DFT results

crystal  space group  system  theory  remark  result  experimental value
Se$_{2}$Te$_{4}$V$_{3}$  P3m1  -  HSE06+D3(BJ)  doubtful: it includes the strain energy of another functional's geometry  formation energy -0.51 eV/atom  -
CaCoNi$_{3}$O$_{8}$  R$\bar{3}$m  -  DFT-HSE06  -  magnetic moment 0.08 μB/atom  -
U3O8  P-62m  started as P-62m  DFT-PBEsol  -  largest spin moment on one atom 0.565 μB; energy relative to the Cmmm structure -2.97 meV/atom  -
Ca$_{6}$OSc$_{2}$  Fm$\bar{3}$m  -  SevenNet-l3i5 (machine-learned potential)  -  volume 30.0 Å³/atom  -
Ge$_{6}$Mo$_{2}$Si$_{2}$TiW  Imm2  -  v2-sregTM  -  density of states within about 0.4 eV of the Fermi level 0.323 states/eV per atom  -
Ge$_{3}$SeTe$_{2}$  Pmmn  ε_[100] = +1.2%, uniaxial  DFT-HSE06  -  calculated band gap 0.64 eV  -
ordered Ba$_{0.25}$Ca$_{0.75}$O  Cmmm  -  MACE-MPA-0 (machine-learned potential)  -  volume 16.1 Å³/atom  -
C$_{4}$H$_{9}$NO$_{4}$Se  Pc  at 1.5 GPa  rVV10  -  calculated smallest direct gap 3.530 eV  -
Co$_{4}$Fe$_{3}$Pt$_{3}$  P3m1  -  EAM (force field)  without LO-TO splitting  highest zone-center phonon 303 cm-1  -
AlIY  P$\bar{3}$m1  -  r2SCAN+D3(BJ)  -  formation energy -1.17 eV/atom  -
Ga$_{4}$SiSr$_{2}$Zn$_{3}$  P$\bar{4}$m2  +1.6% (001) biaxial strain  DFT-r2SCAN  -  calculated band gap 0.00 eV  -
BaCrS$_{2}$  P4/nmm  -3% (001) biaxial strain  MACE-MPA-0 (machine-learned potential)  -  energy relative to the unstrained cell 18.68 meV/atom; mean in-plane stress, positive in tension -4.285 GPa  -
Fe$_{2}$MnNi$_{2}$Pt  P2/m  -  DFT-PBEsol  -  density of states within about 0.2 eV of the Fermi level 0.791 states/eV per atom; spin polarisation near the Fermi level -20.58 %; largest spin moment on one atom 2.885 μB  -
La$_{2}$LiO$_{6}$Ta  P2$_{1}$/c  -  DFT (LDA)  doubtful: it includes the strain energy of another functional's geometry  formation energy -3.47 eV/atom  -
HgInPdPt  Pmmm  -  DFT-PBEsol  -  volume 17.2 Å³/atom  -
Ru5CoNi2  I4/mmm  -  DFT-PBEsol  -  spin polarisation near the Fermi level -4.36 %; largest spin moment on one atom 1.135 μB; magnetocrystalline anisotropy (positive for an easy axis) 0.001 meV/atom; magnetocrystalline anisotropy per volume (positive for an easy axis) 0.007 MJ/m³; orbital moment of the most magnetic element 0.072 μB  -
ordered Cd$_{0.6}$Zn$_{0.4}$Te$_{0.8}$Se$_{0.2}$  Cm  at 6 GPa  DFT-HSE06  -  lattice constant a 14.20 Å; lattice constant b 4.285 Å; lattice constant c 10.62 Å; density 6.240 g/cm³; mean distance to the nearest neighbour 2.574 Å; shortest distance from Zn to its first shell of neighbours 2.404 Å  -
InSb  Cmcm  at 1 GPa  DFT-PBEsol  -  volume 26.5 Å³/atom  InSb (F-43m) at ambient pressure: volume = 33.98 Å³/atom (diffraction)
AlNbW$_{2}$  I4$_{1}$/amd  -  DFT-PBEsol  -  longitudinal speed of sound in a polycrystal 4.859 km/s; transverse speed of sound in a polycrystal 2.193 km/s; elastic Debye temperature 293.0 K  -
MgO$_{4}$SnZn  Cm  -  MACE-MPA-0+D3(BJ) (machine-learned potential)  -  lowest optical phonon at the zone centre (negative if imaginary) 89.32 cm⁻¹  -
NiRu$_{7}$Si$_{6}$V$_{2}$  Fmm2  -2.25% (001) biaxial strain  DFT-r2SCAN  -  volume 12.2 Å³/atom  -
AlC$_{2}$RuZr$_{4}$  P$\bar{6}$m2  -  PET-MAD-S 1.6 (machine-learned potential)  -  formation energy -0.68 eV/atom  -
HgPbS$_{3}$SeZn$_{2}$  Cm  -  DFT-HSE06  -  electron effective mass 0.30 m_e  -
Al$_{3}$Ba$_{2}$Cd$_{4}$Mg  P$\bar{4}$m2  -  MACE-MPA-0 (machine-learned potential)  -  elastic constant C44 26.27 GPa; Poisson's ratio (Hill average) 0.258; longitudinal speed of sound in a polycrystal 3.397 km/s; transverse speed of sound in a polycrystal 1.941 km/s; elastic Debye temperature 214.0 K  -